DFT results

With PBE0@PBE, we obtain for the (112̄0) face of ordered Cd₀.₅Zn₀.₅S₀.₅Se₀.₅ (P3m1) (6.2 Å film) a calculated min. direct gap of 3.679 eV. When Cd0.5Zn0.5S0.5Se0.5 (wurtzite, P63mc) is measured, the band gap is 2.43 eV (film, 300 K, optical transmission).
With PBEsol, we obtain for ordered Sc₀.₅Al₀.₅N (Pmn2₁) a cell volume per atom of 11.6 Å^3/atom.
With rev-vdW-DF2, we obtain for ordered W₀.₅Mo₀.₅STe (P3m1) a unit-cell parameter a of 3.348 Å and a c of 13.28 Å.
With r2SCAN, we obtain for AlIn2GaSe4 (I222) a density of 5.094 g/cm³, a mean NN distance of 2.661 Å, a unit-cell parameter a of 6.501 Å, a lattice parameter b of 7.973 Å, a c of 8.077 Å and an average nearest-neighbor distance around In (CN = 4) of 2.959 Å.
With PBE, we obtain for a neutral I vacancy in rock-salt RbI (Fm-3m) (32-atom cell) a total magnetization of the cell of 0.967 Bohr magnetons and a largest local spin magnetic moment μ_spin of 0.007 Bohr magnetons.
Calculations on Co (Fm-3m) with PBEsol yield a cell volume per atom of 10.4 Å^3/atom. Experiment gives it a volume of 11.13 Å³/atom (diffraction).
Calculations on Iᵢ⁰ in BaSrPI (R3m) (28-atom cell, from the pure elements) with RPBE (remark: doubtful: it includes the strain energy of another functional's geometry) yield a formation enthalpy of 1.40 eV.
Calculations on ordered K₀.₅Na₀.₅Ta₀.₅Nb₀.₅O₃ (F4̄3m) with r2SCAN (remark: doubtful: the cell and its end members may not have kept one structure) yield a mixing energy relative to K₂TaNbO₆ and Na₂TaNbO₆ in the Fm3̄m structure of 2.516 meV/atom.
Calculations on Sn₃Ge₄Si₂C (Cm) with PBE yield a calculated E_g of 0.00 eV.
Calculations on CaPbS₂ (calcium lead sulfide) (R3̄m) with PBEsol yield a unit-cell parameter a of 4.069 Å, a c of 20.22 Å, a density of 5.349 g/cm³, a mean NN distance of 2.861 Å and a smallest interatomic separation of 2.829 Å.
With r2SCAN, we obtain for a sheet of MgP₂TiS₆ (C2) (1 layer) (remark: not the ground state) an ionisation energy of 4.68 eV.
With rev-vdW-DF2, we obtain for Siᵢ⁰ in sinoite (Si₂N₂O) (40-atom cell) a calculated width of the largest electronic gap close to E_F of 2.307 eV and a calculated HOMO-LUMO gap of 2.307 eV.
With PBE0@PBE, we obtain for a (110) film of PbSnTe₂ (lead tin telluride) (about 10 Å thick ({100} on the underlying cubic axes), with Ge for the outermost Sn) a calculated min. direct gap of 1.442 eV.
With HSE06, we obtain for S_{O} (site 1 of 9) in rhombohedral alite (Ca₃SiO₅) (1 in 15) a calculated width of the largest electronic gap close to E_F of 5.208 eV and a calculated HOMO-LUMO gap of 5.208 eV.
Calculations on Va_{Sb}⁰ in rock-salt LaSb (32-atom cell, La-rich) with PET-OMat-S (machine-learned potential) yield a formation enthalpy of 0.12 eV.
With r2SCAN, we obtain for the (101̄0) face of wurtzite ZnSe (7.0 Å film) an ionisation energy of 5.95 eV. When ZnSe (phase not stated) is measured, the ionisation energy is 6.82 eV (photothreshold).
Calculations on the (112̄0) face of Ni-Al compound NiAl₃ (R3̄m) (4.3 Å film) with PBE yield a mean NN distance of 2.520 Å, a slab thickness between the outermost nuclei of 2.925 Å and a smallest interatomic separation of 2.389 Å.
Calculations on the (010) face of ordered In₀.₇₅Ga₀.₂₅N (Cm) (8.7 Å film) with PBE yield an electron affinity χ of 4.86 eV.
Calculations on the (100) face of WGeSi (C2/m) (12.4 Å film) with PBE yield a WF of 4.61 eV.
With r2SCAN, we obtain for a sheet of TiSnTeSSe₂ a calculated E_g of 0.20 eV.
Calculations on Bi_{Ge} in ordered Ge₀.₅Si₀.₅O₂ (Cmmm) (1 in 4) with PBEsol (remark: doubtful) yield a total magnetization of the cell of 0.372 Bohr magnetons and a largest local spin magnetic moment μ_spin of 0.095 Bohr magnetons.
Calculations on ordered GaAs₀.₇₅P₀.₂₅ (P4̄3m) with PET-OMAD-S (machine-learned potential) yield a cell volume per atom of 22.0 Å^3/atom.
Calculations on Va_{N}⁰ in ordered Zr₀.₅Ti₀.₅N (P6̄m2) (36-atom cell) with PBEsol yield a DOS within ~0.4 eV of E_F of 0.327 states/eV per atom.
Calculations on a sheet of BiSbSeTe₂ (R3m) (2 layers) with PBE+D3 yield a calculated E_g of 0.45 eV.